DFT results

With HSE12, we obtain for PdAgCu₃ (C2/c) a D(E) averaged from about 0.2 eV below to about 0.2 eV above E_F of 0.209 states/eV per atom.

With r2SCAN, we obtain for BaYCuNiO5 (P4mm) a V/N of 12.2 Å³/atom.

Calculations on HgSbP (R3m) with vdW-DF-C09 yield a formation enthalpy of 0.13 eV/atom.

Calculations on LaNi3PtIn6 (Amm2) with r2SCAN yield a D(E) averaged from about 0.4 eV below to about 0.4 eV above E_F of 0.430 states/eV per atom.

With SevenNet-l3i5 (machine-learned potential), we obtain for gamma''-NbNi₃ a formation enthalpy of -0.30 eV/atom. As measured, NbNi3 (δ) has a formation enthalpy of -130 kJ/mol.

With r2SCAN, we obtain for TiSiO₄ (Cmmm) a lowest zone-centre optic mode frequency (negative when imaginary) of 123.0 cm^-1, a mean clamped-ion dielectric constant of 5.146 and a long-wavelength refractive index n_∞ averaged over polarisation directions of 2.268.

Calculations on PbTiH4 (R-3m) with PBEsol+DMFT yield a largest screened d-shell local moment in the paramagnetic phase of 0.178 μ_B, a maximum equal-time d-shell moment of 1.608 μ_B and a quasiparticle mass renormalisation of 1.153.

With HISS, we obtain for CaNiSi₂ (Cmcm) a K_0 of 105 GPa.

Calculations on Mg3LiAg2 (P4/mmm) with PET-OMat-S (machine-learned potential) yield a formation enthalpy of -0.20 eV/atom.

With HSE06, we obtain for In₂Au₄SbBi (Cccm) a calculated bandgap energy of 0.00 eV.

Calculations on AgRu (R-3m) with LDA (remark: doubtful: it includes the strain energy of another functional's geometry) yield an energy relative to the P4/mmm phase of -106.9 meV per atom.

With PBEsol, we obtain for Zr₄Ru₂NiGa (R-3m) a D(E) averaged from about 0.2 eV below to about 0.2 eV above E_F of 0.797 states/eV per atom.

Calculations on In₆P₃AsSb₂ (P3m1) with PET-OMat-S (machine-learned potential) (remark: without LO-TO splitting) yield a highest Γ-point phonon frequency of 295 cm^-1.

With rVV10, we obtain for WCo₃ (P-6m2) a formation enthalpy of 0.22 eV/atom.

Calculations on Cs₂NaBi (P6₃/mmc) with r2SCAN yield a V/N of 48.2 Å³/atom.

With r2SCAN, we obtain for Zr3CrAl2C2 (P3m1) a theoretical density of 5.212 g/cm³, an average distance from each atom to its closest neighbor of 2.391 Å, a lattice parameter a of 3.245 Å, a lattice parameter c of 14.10 Å and an avg. NN distance at the Zr site (3 neighbors) of 2.284 Å.

Calculations on Ge4Se3Te (Pm) (+1.6% uniaxial strain along [010]) with r²SCAN+rVV10 yield a longest center-to-vertex distance in the Se coordination polyhedron of 2.599 Å and an avg. transverse strain ε_T of -0.795 %.

Calculations on C4H20B4Cl2N2O6 (P-1) (+1.6% uniaxial strain along [010]) with PBEsol+D3(BJ) yield a calculated min. direct gap of 3.803 eV.

With evGW0@r²SCAN, we obtain for SnZnTe₂ (P6₃mc) a calculated min. direct gap of 0.978 eV.

With GLLB-SC, we obtain for Pb2BiTaO6 (C2/m) a calculated bandgap energy of 3.60 eV.

With HSE06, we obtain for Ga₂Al₈P₄Sb₅As (C2) a V/N of 24.8 Å³/atom.

With PBEsol, we obtain for TaNiPt (C2/m) (biaxially strained by +1% in the (001) plane) a V/N of 14.7 Å³/atom.

Calculations on La2Ni2In (P4/mbm) (+2.4% biaxial strain in the (100) plane) with r2SCAN yield a lattice parameter c of 3.961 Å, a theoretical density of 7.380 g/cm³, an average distance from each atom to its closest neighbor of 2.773 Å, a shortest center-to-vertex distance in the La coordination polyhedron of 2.976 Å, a longest center-to-vertex distance in the La coordination polyhedron of 3.047 Å and a relative change in the (100) interplanar spacing of -2.721 %. In the lab, unstrained La2Ni2In (tetragonal Mo2FeB2 type, P4/mbm) shows a = 7.645, c = 3.891 Å (single crystal, powder XRD).

Calculations on InAl5P2As4 (P3m1) (at 1.5 GPa) with SCAN yield a calculated min. direct gap of 1.629 eV.

With LDA, we obtain for Ca₃CoO (Pm-3m) (parallel spin configuration) (remark: doubtful) a V/N of 19.2 Å³/atom.

Calculations on PbSn2Mg2Te5 (I4mm) (+3% uniaxial strain along [110]) with MACE-MPA-0 (machine-learned potential) yield a strain energy of 6.349 meV per atom and a uniaxial stress (tension positive) of 2.078 GPa.

Calculations on TlNa₄Cl₅ (Immm) with PET-OMAD-S+D3(BJ) (machine-learned potential) yield a lowest zone-centre optic mode frequency (negative when imaginary) of 25.09 cm^-1.

Calculations on Au4Ga3P3 (P3m1) with HSE06 yield a V/N of 18.8 Å³/atom.

Calculations on Y₄Ti₃O₁₂ (R-3) with TM yield an electron effective mass of 1.67 mₑ.

Calculations on MgZn₅S₄Se₂ (P3m1) (at 4 GPa) with DD-r²SCANH yield a calculated bandgap energy of 3.42 eV.

With r2SCAN, we obtain for Pt₃AuZn₄ (P4/mmm) (ε_[100] = +1.5%, uniaxial) a lattice parameter c of 14.02 Å, a theoretical density of 14.81 g/cm³, an average distance from each atom to its closest neighbor of 2.669 Å, a shortest center-to-vertex distance in the Zn coordination polyhedron of 2.645 Å, a longest center-to-vertex distance in the Zn coordination polyhedron of 2.915 Å and an avg. transverse strain ε_T of -0.570 %.

With r²SCAN+rVV10, we obtain for ZrPt3Se5Te3 (P3m1) a lattice parameter a of 3.827 Å, a lattice parameter c of 22.35 Å, a theoretical density of 8.518 g/cm³, an average distance from each atom to its closest neighbor of 2.636 Å, a shortest center-to-vertex distance in the Se coordination polyhedron of 2.536 Å and a longest center-to-vertex distance in the Se coordination polyhedron of 2.564 Å.